{"formula": "Hf3 O8 Zr1", "sg": "C2/m, No. 12", "case": "-1% biaxial strain in the (001) plane", "xc": "LDA", "volume [Å³/atom]": 12.1}
{"formula": "HfSi5C6", "sg": "P3m1", "xc": "optB88-vdW", "computed smallest direct gap [eV]": 1.162}
{"formula": "Al1 Cu2 In1 O4", "sg": "P-3m1, No. 164", "case": "+2% biaxial strain in the (10-10) plane", "xc": "PET-OMAD-S+D3(BJ) (machine-learned potential)", "volume [Å³/atom]": 11.7}
{"formula": "theta-aluminium oxide", "xc": "r²SCAN", "computed band gap [eV]": 5.47, "experiment": "band gap = 7.4 eV (θ)"}
{"formula": "orthorhombic gadolinium scandium oxide", "case": "-0.8% uniaxial strain along [010]", "xc": "PBEsol", "volume [Å³/atom]": 12.3, "experiment": "unstrained GdScO3 (Pnma): volume = 12.47 Å³/atom (diffraction)"}
{"formula": "hafnium(III) nitride", "sg": "Fm-3m, No. 225", "case": "on the lattice of TiN", "xc": "PW91", "bulk modulus [GPa]": 578, "experiment": "unstrained HfN (rock salt, Fm-3m): bulk modulus = 306 GPa (from single-crystal elastic constants)"}
{"formula": "NbVO4", "sg": "Pmn21", "case": "+0.75% uniaxial strain along [010]", "xc": "r²SCAN+rVV10", "net magnetic moment [μB/atom]": 0.33}
{"formula": "zirconium disilicide", "sg": "Cmcm, No. 63", "xc": "PBEsol", "volume [Å³/atom]": 16.3, "experiment": "volume = 16.79 Å³/atom (diffraction)"}
{"formula": "Co1 Cu2 Pd3 Sn6", "sg": "P-3m1, No. 164", "xc": "r²SCAN", "density of states within about 0.4 eV of the Fermi level [states/eV per atom]": 0.475}
{"formula": "IrRhAl2", "sg": "P4/mmm", "xc": "MACE-MPA-0 (machine-learned potential)", "lowest optical phonon at the zone centre (negative if imaginary) [cm⁻¹]": 107.5}
{"formula": "O5 Te1 Zr1", "sg": "Amm2, No. 38", "xc": "HSE06@PBE", "computed band gap [eV]": 1.54}
{"formula": "C1 Ge1 Si1 Sn1", "sg": "Pmm2, No. 25", "case": "at 10 GPa", "xc": "PBEsol", "volume [Å³/atom]": 16.3}
{"formula": "lanthanum scandium oxide", "sg": "P3m1, No. 156", "xc": "LDA", "computed smallest direct gap [eV]": 3.721, "experiment": "LaScO3 (Pnma): band gap = 6.0 eV (onset of optical conductivity)"}
{"formula": "PtSnWSe6", "sg": "P3m1", "xc": "r²SCAN+rVV10", "density of states within about 0.2 eV of the Fermi level [states/eV per atom]": 0.182}
{"formula": "O3 Ti1 V1", "sg": "Pm-3m, No. 221", "case": "at 4 GPa", "xc": "MACE-MPA-0 (machine-learned potential)", "volume [Å³/atom]": 11.3}
{"formula": "silver hydrogen difluoride", "sg": "R-3m, No. 166", "xc": "PET-MAD-S 1.6+D3(BJ) (machine-learned potential)", "volume [Å³/atom]": 13.6}
{"formula": "molybdenum mononitride", "sg": "P6_3/mmc, No. 194", "xc": "r²SCAN", "density of states within about 0.2 eV of the Fermi level [states/eV per atom]": 0.355}
{"formula": "CuAl2-type chromium diantimonide", "case": "spins alternating (100) planes", "xc": "PBE", "density of states within about 0.4 eV of the Fermi level [states/eV per atom]": 0.816, "largest spin moment on one atom [μB]": 1.850, "energy relative to the ferromagnetic start [meV per Cr atom]": 88.89, "experiment": "CrSb2 (orthorhombic marcasite, Pnnm): ordered moment = 1.9 μB (for Cr, neutron diffraction)"}
{"formula": "Ba1 Ca1 O6 Ti2", "sg": "Imm2, No. 44", "xc": "TASK", "mean electron effective mass [m_e]": 1.00}
{"formula": "elemental manganese", "sg": "Fm-3m, No. 225", "xc": "PBE", "remark": "doubtful", "volume [Å³/atom]": 10.8, "experiment": "Mn (I-43m): volume = 12.20 Å³/atom (diffraction)"}
{"formula": "bismuth oxytelluride", "sg": "R3m, No. 160", "xc": "MACE-MPA-0 (machine-learned potential)", "remark": "doubtful: it includes the strain energy of another functional's geometry", "formation energy [eV/atom]": -0.77}
{"formula": "Ge2 Ni1 Ru1", "sg": "P4/mmm, No. 123", "case": "+1.5% biaxial strain in the (001) plane", "xc": "SevenNet-0 (machine-learned potential)", "lowest optical phonon at the zone centre (negative if imaginary) [cm⁻¹]": -67.35}
{"formula": "Al1 Cu4 In3 O8", "sg": "P2/m, No. 10", "case": "at 4 GPa", "xc": "PBEsol", "remark": "doubtful", "hole mass (harmonic mean over directions) [m_e]": 1.493}
{"formula": "Hf1 N7 Ti6", "sg": "C2/m, No. 12", "case": "-2.4% uniaxial strain along [001]", "xc": "GFN1-xTB (tight binding)", "volume [Å³/atom]": 9.2}
{"formula": "Al1 Si2 Y2", "sg": "Immm, No. 71", "case": "-0.75% biaxial strain in the (001) plane", "xc": "r²SCAN", "density of states within about 0.2 eV of the Fermi level [states/eV per atom]": 0.432, "energy relative to the unstrained cell [meV/atom]": 1.368, "mean in-plane stress, positive in tension [GPa]": -1.403}
{"formula": "Mo3 S2 Te6 W1", "sg": "Imm2, No. 44", "case": "-1.5% uniaxial strain along [100]", "xc": "rev-vdW-DF2", "volume [Å³/atom]": 23.4}
{"formula": "Nb1 Ru4 Ta3", "sg": "Pmmm, No. 47", "xc": "r²SCAN", "volume [Å³/atom]": 15.9}
{"formula": "Th2S3-type dititanium trioxide", "sg": "Pnma, No. 62", "case": "+2% biaxial strain in the (001) plane", "xc": "GFN1-xTB (tight binding)", "volume [Å³/atom]": 9.0, "experiment": "unstrained Ti2O3 (R-3c): volume = 10.53 Å³/atom (diffraction)"}
{"formula": "Ni2In-type dirubidium sulfide", "xc": "SevenNet-l3i5 (machine-learned potential)", "volume [Å³/atom]": 34.4, "experiment": "Rb2S (Fm-3m): volume = 37.31 Å³/atom (diffraction)"}
{"formula": "Hf2 O9 Sn1 Sr3", "sg": "P4/mmm, No. 123", "xc": "r²SCAN", "computed smallest direct gap [eV]": 4.152}
{"formula": "Cd1 O2 Zn1", "sg": "P3m1, No. 156", "case": "-1% biaxial strain in the (0001) plane", "xc": "PBEsol", "lowest optical phonon at the zone centre (negative if imaginary) [cm⁻¹]": 58.58}
{"formula": "Ag1 Cu2 In1", "sg": "P4/mmm, No. 123", "xc": "WC", "density of states within about 0.2 eV of the Fermi level [states/eV per atom]": 0.284}